DFT results

When AgF2 (Pbca) is measured, the volume is 13.80 Å³/atom (diffraction). Calculations on α-AgF2 [Pbca] with DFT (r2SCAN) yield a volume of 13.9 Å³ per atom. Calculations on tetragonal SrMnRuAs2 [P4/nmm, tetragonal] with DFT (r2SCAN) yield a net moment of 0.00 μB per atom.